DFT results

Crystal & Symmetry & Case & Method & Remark & Result & experiment \\
\hline
PtCaBr6 & R-3, no. 148 & - & HSE & - & average electron effective mass 2.14 m_0 & - \\
Hf2IrPd & I4/mmm & - & r²SCAN & - & average volume per atom 17.7 Å³ per atom & - \\
TiNiCuIn & F-43m & - & PET-OMat-S (machine-learned potential) & - & average volume per atom 14.7 Å³ per atom & - \\
Si3As4 & P-43m & - & r²SCAN & - & frequency of the lowest Γ-point optical mode (negative values denote imaginary frequencies) 102.7 cm⁻¹; average lattice thermal conductivity at 300 K 20.59 W/(m·K); average κL at 300 K (isotopically pure) 20.89 W/(m·K) & - \\
Al3WHf2 & R-3m, no. 166 & +1.5% uniaxial strain along [0001] & GGA-PBEsol & - & DOS within ~0.2 eV of EF 0.658 states/eV per atom; strain energy 2.704 meV/atom; σ_uniaxial (tensile > 0) 3.357 GPa & - \\
Nb2WS2Se4 & P3m1, no. 156 & - & rVV10 & - & bulk modulus B 46 GPa & - \\
MoSnS2Se2 & Pm & - & LDA & - & DOS within ~0.2 eV of EF 0.351 states/eV per atom & - \\
BiMoBaO6 & P312, no. 149 & - & PBEsol+U+SOC & - & DOS within ~0.2 eV of EF 0.303 states/eV per atom & - \\
InGa4AlSb6 & P3m1 & - & r²SCAN & doubtful: the gap is so narrow that the bands may be crossed or inverted & computed electronic band gap 0.13 eV & - \\
Sc2InGa2N5 & I4mm & - & MS1 & - & average electron effective mass 0.09 m_0 & - \\
Hf2SnSiO8 & Cmmm, no. 65 & - & GGA-PBEsol & - & vt (polycrystal) 3.831 km/s; θD from elastic constants 569.5 K & - \\
Al3Pd2Fe & P-3m1, no. 164 & - & r2SCAN+SOC & not the ground state & DOS within ~0.4 eV of EF 0.408 states/eV per atom; largest local magnetic moment (spin contribution) 1.843 μB; largest absolute orbital contribution to an atom's magnetic moment 0.031 μB; mixing energy relative to FeAl and PdAl in the Pm-3m structure -17.33 meV/atom & - \\
ZnLiCsTe2 & P3m1, no. 156 & - & optB86b-vdW & - & average electron effective mass 0.13 m_0 & - \\
Ru2NiAl3 & Cmmm & - & HSE & - & computed electronic band gap 0.00 eV & - \\
Rh5Mg & P-62m, no. 189 & +1% biaxial strain in the (0001) plane & HSE03 & - & computed electronic band gap 0.00 eV & - \\
CuCo2Nb3 & P-3m1, no. 164 & +2% uniaxial strain along [11-20] & AM05 & - & average volume per atom 14.2 Å³ per atom & - \\
Be2Si2PBi3 & C2, no. 5 & - & GGA-PBEsol & - & frequency of the lowest Γ-point optical mode (negative values denote imaginary frequencies) 58.41 cm⁻¹ & - \\
PtRuZrSc & F-43m, no. 216 & +2% biaxial strain in the (001) plane & PET-OMat-S (machine-learned potential) & without LO-TO splitting & highest-frequency Γ mode without LO–TO splitting 254 cm⁻¹ & - \\
ilmenite-type magnesium metagermanate & - & +1% uniaxial strain along [0001] & r²SCAN & - & frequency of the lowest Γ-point optical mode (negative values denote imaginary frequencies) 203.8 cm⁻¹; average lattice thermal conductivity at 300 K 16.39 W/(m·K); κ_lat ⊥ c at 300 K 17.71 W/(m·K); c-axis lattice thermal conductivity at 300 K 13.75 W/(m·K); average κL at 300 K (isotopically pure) 16.84 W/(m·K) & - \\
MoTiS2Te2 & P-6m2, no. 187 & - & rVV10 & - & elastic tensor component C13 22.22 GPa; elastic tensor component C33 52.30 GPa; elastic tensor component C44 9.23 GPa; largest local magnetic moment (spin contribution) 0.182 μB; Hill-averaged Poisson ratio 0.309 & - \\
TaScN2O & Pmc2_1, no. 26 & - & r²SCAN & - & formation energy -2.06 eV per atom & - \\
SnBaLi2O4 & I-42m, no. 121 & on the lattice of Li2BaGeO4 & GGA-PBEsol & - & frequency of the lowest Γ-point optical mode (negative values denote imaginary frequencies) 135.5 cm⁻¹; mean electronic dielectric constant ε∞ 3.896; n∞ (orientational average) 1.974; ne − no 0.054 & - \\
RbK2ScCl6 & R-3 & +0.5% uniaxial strain along [11-20] & GGA-PBEsol & - & frequency of the lowest Γ-point optical mode (negative values denote imaginary frequencies) 56.88 cm⁻¹; mean electronic dielectric constant ε∞ 2.604; n∞ (orientational average) 1.614 & - \\
TiCu2Ir & Fm-3m & - & PBEsol+SOC & - & DOS within ~0.2 eV of EF 1.289 states/eV per atom; average Fermi velocity 2.140 10⁵ m/s & - \\
AlIn3Sb2As2 & C2, no. 5 & at 0.5 GPa & GGA-PBEsol & without LO-TO splitting & highest-frequency Γ mode without LO–TO splitting 335 cm⁻¹ & - \\
InCu5P & P4/mmm, no. 123 & - & r²SCAN & - & bulk resistivity at room temperature 10.1 uOhm cm & - \\
ZnAl2Se4 & I-4 & - & GGA-PBEsol & - & average volume per atom 23.6 Å³ per atom & volume 23.58 Å³/atom (diffraction) \\
Ba2P & Fm-3m, no. 225 & - & HSE & - & DOS within ~0.2 eV of EF 0.473 states/eV per atom; average Fermi velocity 4.860 10⁵ m/s; modulus of rigidity (Hill average) 13.89 GPa; Young's modulus E in the Hill approximation 36.21 GPa; elastic tensor component C11 63.98 GPa; elastic tensor component C12 14.03 GPa & - \\
HfS3 & P21/m & +3% uniaxial strain along [100], other dimensions held & r2SCAN+D3(BJ) & without LO-TO splitting & highest-frequency Γ mode without LO–TO splitting 535 cm⁻¹ & unstrained HfS3 (monoclinic P2_1/m, P21/m): highest zone-centre phonon 524 cm⁻¹ (single crystal, 300 K, Raman) \\
LuSrBaAsO6 & F-43m, no. 216 & - & r²SCAN & - & mean electronic dielectric constant ε∞ 4.043; n∞ (orientational average) 2.011; ne − no 0.000 & - \\
PdFe4Ti & F-43m, no. 216 & - & GGA-PBEsol & doubtful & frequency of the lowest Γ-point optical mode (negative values denote imaginary frequencies) 157.7 cm⁻¹ & - \\
ZnSc3O & Pm-3m, no. 221 & - & SevenNet-l3i5 (machine-learned potential) & - & bulk modulus B 86 GPa & - \\